Calculated properties

Calculations on the (103) surface of BeAl2S4 in I-42m with r²SCAN yield an ionization potential of 7.2 eV. Calculations on CaCu2O4 (211) in I41/a with r2SCAN+U yield an ionization potential of 5.7 eV. With r2SCAN+rVV10, we obtain for α-arsenic(III) telluride (100) in C2/m an ionization potential of 4.9 eV. With r²SCAN, we obtain for the (100) face of BiNiO(AsO4) in P-1 an ionization potential of 5.4 eV. Calculations on Cu2MgGeSe4 (010) in Pmn21 with r²SCAN yield an ionization potential of 5.1 eV. Calculations on the (001) surface of BiInTe in Pnma with r2SCAN+rVV10 yield an ionization potential of 5.2 eV. With r2SCAN+rVV10, we obtain for Ta12MoO33 (10-1) in C2 an ionization potential of 5.6 eV. With r2SCAN+rVV10, we obtain for the (100) surface of CsSbS2 in P21/c an ionization potential of 4.9 eV. With r2SCAN+U, we obtain for spinel magnesium cobaltite (100) (spin polarization neglected) an ionization potential of 5.6 eV. Calculations on Y2CuGe4O12 (110) in P-1 with r²SCAN yield an ionization potential of 6.2 eV. Calculations on orthorhombic tin(II) selenide (100) in Pnma with r2SCAN+rVV10 yield an ionization potential of 4.7 eV. Experimentally, the (100) surface of SnSe (Pnma) has an ionisation energy of 4.92 eV (orthorhombic (GeS-type, Pnma), (100) face, XPS secondary cut-off). Calculations on the (0001) surface of KZn2(BO3)Br2 in R32 with r²SCAN yield an ionization potential of 6.5 eV. Calculations on Ba4N2Cl5 (011) in Immm with r2SCAN+rVV10 yield an ionization potential of 4.3 eV. With r2SCAN+rVV10, we obtain for the (111) face of tristrontium dinitride (Sr3N2) in Ia-3 an ionization potential of 2.3 eV. Calculations on ZnAlAsS (010) in Pmn21 with r²SCAN yield an ionization potential of 5.3 eV. With r2SCAN+rVV10, we obtain for KNdGeS4 (001) in P21 (remark: 4f levels left out) an ionization potential of 4.5 eV. Calculations on Sc4Hf3O12 (112) in P-1 with r²SCAN yield an ionization potential of 6.8 eV. With r²SCAN, we obtain for Cu2ZnSiTe2S2 (100) in C2 an ionization potential of 4.7 eV. Calculations on zinc metagermanate ilmenite (0001) with r²SCAN yield an ionization potential of 6.7 eV. With r2SCAN+U, we obtain for α-nickel(II) orthosilicate (100) an ionization potential of 5.6 eV. With r²SCAN, we obtain for Cu2CdSiSeS3 (010) in Pmn21 an ionization potential of 5.2 eV. Calculations on orthorhombic palladium disulfide (001) in Pbca with r2SCAN+rVV10 yield an ionization potential of 5.1 eV. With r²SCAN, we obtain for the (100) surface of CdO in Fm-3m an ionization potential of 5.0 eV. Calculations on CdAlSbS (11-20) in R3m with r2SCAN+rVV10 yield an ionization potential of 5.3 eV. With r²SCAN, we obtain for the (010) face of sillimanite (Al2SiO5) an ionization potential of 8.2 eV. With r²SCAN, we obtain for Ca4HfN4 (01-1) in P-1 an ionization potential of 2.4 eV. Calculations on the (0001) surface of Dy2GeCl2 in R-3m with r2SCAN+rVV10 (remark: 4f levels left out) yield an ionization potential of 4.4 eV. Calculations on the (100) face of dicalcium nitride hydride (Ca2NH) in Fd-3m with r²SCAN yield an ionization potential of 3.1 eV. Calculations on LaCrTeO6 (10-12) in P-31c with r²SCAN yield an ionization potential of 4.8 eV. With r2SCAN+rVV10, we obtain for Cu2SiSeS2 (100) in Imm2 an ionization potential of 5.4 eV. With r²SCAN, we obtain for the (001) surface of AgCu2PSe4 in I-42m an ionization potential of 5.0 eV. Calculations on VS3 (001) in P21/m with r2SCAN+rVV10 yield an ionization potential of 5.2 eV.